PBEsol run on ordered GaP0.4As0.6 (space group I-4m2) finished: calculated minimum vertical band gap = 0.907 eV [expt.: GaP0.4As0.6 (alloy, F-43m): band gap = 1.91 eV (300 K)]
LDA run on Mg2HfTiN4 (space group P2/m) finished: directionally averaged hole effective mass (harmonic mean) = 0.422 m0
r²SCAN+D4 run on ordered Ga0.4Al0.6As (space group Cm) finished: calculated minimum vertical band gap = 1.965 eV
PBEsol run on YInAl2N4 (space group I-4), +1.5% biaxial strain in the (001) plane finished: total energy per atom referenced to zero strain = 1.913 meV/atom, ⟨σ∥⟩ (tension positive) = 1.504 GPa
BEEF-vdW run on TaTi2S5Se (space group P3m1) (remark: doubtful: it relaxed to a cell whose proportions differ from the given one's by over 8%) finished: E_form = -1.1 eV atom⁻¹
r2SCAN run on NbNi (space group P21/m) finished: volume per atom = 14 Å³/atom
evGW0@r²SCAN run on Ge2BiGaSe5 (space group Cm), using the Ge2BiSbSe5 cell parameters finished: calculated band gap = 0.8 eV
Stillinger-Weber (force field) run on HgZnSSe (space group R3m), -0.5% biaxial strain in the (0001) plane finished: total energy per atom referenced to zero strain = 0.437 meV/atom, ⟨σ∥⟩ (tension positive) = -0.583 GPa